{"compound": "InAl₃As₂Sb₂(112̄0) slab", "space_group": "No. 156", "system": "4.2 Å film", "method": "HSE06", "electron affinity χ [eV]": 3.53}
{"compound": "TiMn₃", "space_group": "No. 156", "method": "PBEsol", "unit-cell edge length a [angstrom]": 4.645, "unit-cell edge length c [angstrom]": 7.647}
{"compound": "TaW₂B₄", "space_group": "No. 71", "system": "Hᵢ× center, 35-atom cell", "method": "HISS", "near-Fermi-level density of states (DOS, window half-width ≈ 0.4 eV) [states/eV per atom]": 0.252}
{"compound": "Fe3Co3Pt2Ni2", "space_group": "P4mm", "system": "neutral Co-on-Pt antisite (next to 8 Ni and 4 Pt), 40-atom cell, from the pure elements", "method": "PET-OMat-S (machine-learned potential)", "defect formation energy [eV]": 0.40}
{"compound": "SrPdIn(001) slab", "space_group": "No. 62", "system": "16.9 Å film", "method": "HSE06", "remark": "doubtful: it includes the strain energy of another functional's geometry", "γ_surf [J m⁻²]": 0.84}
{"compound": "Zr₄NbPd₃(110) slab", "space_group": "No. 123", "system": "9.6 Å film", "method": "HSE06", "calculated E_g [eV]": 0.00}
{"compound": "Rb₄Cl₃Br", "space_group": "No. 139", "system": "S_{Cl} center (site 1 of 2), 1 in 15", "method": "DD-r²SCANH", "remark": "doubtful", "calculated widest band gap in the vicinity of the Fermi level [eV]": 4.812}
{"compound": "Pt₂Al", "space_group": "No. 62", "system": "Sn_{Pt} center (site 1 of 2), 1 in 16", "method": "r²SCAN-L", "remark": "doubtful: it includes the strain energy of another functional's geometry", "substitutional energy [eV]": 1.32}
{"compound": "Ba₂SeTe(112̄0) slab", "space_group": "No. 166", "system": "14.3 Å film", "method": "PBEsol", "calculated lowest direct bandgap [eV]": 1.557}
{"compound": "AuCu₅(010) slab", "space_group": "No. 65", "system": "11.0 Å film", "method": "LDA", "remark": "doubtful", "near-Fermi-level density of states (DOS, window half-width ≈ 0.2 eV) [states/eV per atom]": 0.268}
{"compound": "NiPd₅Si₃", "space_group": "No. 38", "method": "PBEsol", "ΔE_f [eV per atom]": -0.69}
{"compound": "CsPbBr₃", "space_group": "No. 63", "measured": "CsPbBr3 (Pnma): volume 39.66 Å³/atom (293 K, diffraction)", "method": "PET-MAD-S 1.6 (machine-learned potential)", "volume [Å^3/atom]": 38.9}
{"compound": "FeZn", "space_group": "P4/mmm", "system": "(110) surface, 7.1 Å film", "method": "r2SCAN", "vacuum work function [eV]": 4.37}
{"compound": "La2Pt2In", "space_group": "P4/mbm", "system": "(100) surface, 11.8 Å film", "method": "HSE06", "calculated E_g [eV]": 0.00}
{"compound": "TaW(311) slab", "space_group": "No. 227", "system": "5.8 Å film", "method": "HSE06", "vacuum work function [eV]": 3.95}
{"compound": "CuAsSe", "space_group": "No. 62", "system": "Si_{As} center, 1 in 8", "method": "r2SCAN", "near-Fermi-level density of states (DOS, window half-width ≈ 0.4 eV) [states/eV per atom]": 0.191}